ScNb<sub>2</sub>B<sub>4</sub> (010) surface (space group #71), 5.0 Å thick film by GGA-PBEsol => calculated band-gap energy 0.00 eV
scandium digermanide (ScGe<sub>2</sub>) (space group #63), (100) face, 3.9 Å thick film by LDA => calculated band-gap energy 0.00 eV; vs measured: bulk ScGe2 (Cmcm): band gap 0 eV (a metal, no gap)
InAl5P2Bi3As (space group P1) by HSE => calculated band-gap energy 0.51 eV
ScAu3 (space group Pmmn), (100) surface, 4.8 Å film by HSE => calculated band-gap energy 0.00 eV
CaYZn<sub>4</sub> (100) surface (space group #71), 6.6 Å thick film by LDA => calculated band-gap energy 0.00 eV
V<sub>2</sub>W<sub>7</sub> (space group #164) by HSEsol => calculated band-gap energy 0.00 eV
pyroxene-type iron metagermanate (001) surface, 7.5 Å thick film by GGA-PBEsol => calculated band-gap energy 0.00 eV
potassium hydrosulfide (KHS) (space group #63), (100) face, 4.6 Å thick film by r²SCAN => calculated band-gap energy 3.85 eV
ZnYInGeN<sub>4</sub> (space group #5) by LDA => calculated band-gap energy 1.26 eV
Sn<sub>2</sub>Te<sub>5</sub> (100) surface (space group #12), 11.7 Å thick film by HISS => calculated band-gap energy 1.53 eV
RhPtPd<sub>4</sub>, film, in (001) orientation,, ≈13-Å-thick layer with the outermost Pd substituted by Cu, indices in the ordered crystal's lattice basis by HSE12s => calculated band-gap energy 0.00 eV
WRh2Co (space group Ama2), (100) surface, 8.5 Å film by optB88-vdW => calculated band-gap energy 0.00 eV
CrCo<sub>2</sub> (001) surface (space group #63), 7.8 Å thick film by GGA-PBEsol (remark: doubtful) => calculated band-gap energy 0.00 eV
FrLi<sub>2</sub>P (space group #59) by r²SCANh => calculated band-gap energy 1.50 eV
CsTlF<sub>2</sub> (001) surface (space group #12), 10.8 Å thick film by HSE12s => calculated band-gap energy 4.58 eV
Ba3Au2Ge4 (space group C2/m), (001) surface, 9.0 Å film by GGA-PBEsol => calculated band-gap energy 0.00 eV
BaCaTe<sub>2</sub> (space group #166) by GGA-PBEsol => calculated band-gap energy 1.28 eV
Sc<sub>6</sub>IrTe<sub>2</sub> (space group #189) by BEEF-vdW => calculated band-gap energy 0.00 eV
MgGa<sub>2</sub>GeO<sub>6</sub> (110) surface (space group #15), 12.9 Å thick film by r²SCAN => calculated band-gap energy 2.89 eV
HfZr<sub>2</sub>Ti<sub>2</sub>N<sub>5</sub> (110) surface (space group #107), 6.6 Å thick film by GGA-PBEsol => calculated band-gap energy 0.00 eV
V<sub>3</sub>W (110) surface (space group #225), 6.4 Å thick film by HSE => calculated band-gap energy 0.00 eV
tungsten tetraboride (WB<sub>4</sub>) (space group #194) by HSE => calculated band-gap energy 0.00 eV
Hg<sub>3</sub>ZnSe<sub>4</sub> (100) surface (space group #121), 9.0 Å thick film by LDA => calculated band-gap energy 0.67 eV
LaPdAuSn<sub>2</sub> (010) surface (space group #11), 9.2 Å thick film by r²SCAN+D3(BJ)-ATM => calculated band-gap energy 0.00 eV
NaYTl<sub>2</sub>Cl<sub>6</sub> (11-20) surface (space group #148), 11.3 Å thick film by r²SCAN => calculated band-gap energy 4.09 eV
CaScCuSe<sub>3</sub> (space group #11) by HISS => calculated band-gap energy 1.64 eV
Cu<sub>2</sub>RhSe<sub>4</sub> (001) surface (space group #10), 11.4 Å thick film by HSE => calculated band-gap energy 0.00 eV
LaNiCuSi2 (space group I-4m2), (100) surface, 8.2 Å film by HISS => calculated band-gap energy 0.00 eV
Ga<sub>2</sub>TeSe (space group #62), two-dimensional (2D) nanosheet, 1-layer slab by r²SCAN+rVV10 => calculated band-gap energy 1.91 eV; vs measured: GaTe0.5Se0.5 (alloy, monoclinic, C2/m): band gap 1.8 eV (nanostructure, photoluminescence)
Sr<sub>2</sub>Ni<sub>3</sub>RuGe<sub>4</sub> (space group #21) by HSE => calculated band-gap energy 0.00 eV
ZrAuIn (space group #216) by SCAN => calculated band-gap energy 0.74 eV
Ag<sub>2</sub>GeS<sub>3</sub> (space group #8) by HSE => calculated band-gap energy 0.84 eV; vs measured: Ag2GeS3 (Cmc21): optical gap 2.04 eV (extrapolated as for an indirect gap, at an unstated temperature, by diffuse reflectance, on a polycrystalline sample)